Computed values

inverse spinel Zn2SnO4 in Imma
functional: DFT (r2SCAN)
lattice constant a: 6.005 Å
lattice parameter b: 6.247 Å
lattice constant c: 8.696 Å
crystal density: 6.382 g cm⁻³
mean NN distance: 2.020 Å
experiment: Zn2SnO4 (spinel, Fd-3m): density 6.393 g/cm³ (X-ray density)

Sr2SnS4 in Ama2, (010) biaxial strain, ε = -1.2%
functional: DFT (PBEsol)
lattice constant a: 9.827 Å
lattice parameter b: 10.35 Å
lattice constant c: 7.122 Å
crystal density: 3.870 g cm⁻³
mean NN distance: 2.531 Å
smallest first-neighbour distance of sulfur: 2.390 Å
experiment: Sr2SnS4 (Ama2): a = 9.977, b = 10.311, c = 7.243 Å (powder X-ray diffraction, on the paper's own axes); unstrained Sr2SnS4 (orthorhombic): density 3.66 g/cm³ (calculated from larger X-ray cell)

WMoN2 in Pmm2, (010) biaxial strain, ε = -2%
functional: DFT (PBE)
lattice constant a: 2.814 Å
lattice parameter b: 2.919 Å
lattice constant c: 4.880 Å
crystal density: 12.75 g cm⁻³
mean NN distance: 2.169 Å
smallest first-neighbour distance of molybdenum: 2.181 Å

TaMoSe4 in P2/m
functional: rev-vdW-DF2
lattice constant a: 5.865 Å
lattice parameter b: 3.396 Å
lattice constant c: 6.341 Å
crystal density: 7.795 g cm⁻³
mean NN distance: 2.574 Å
β (conventional cell): 90.25 deg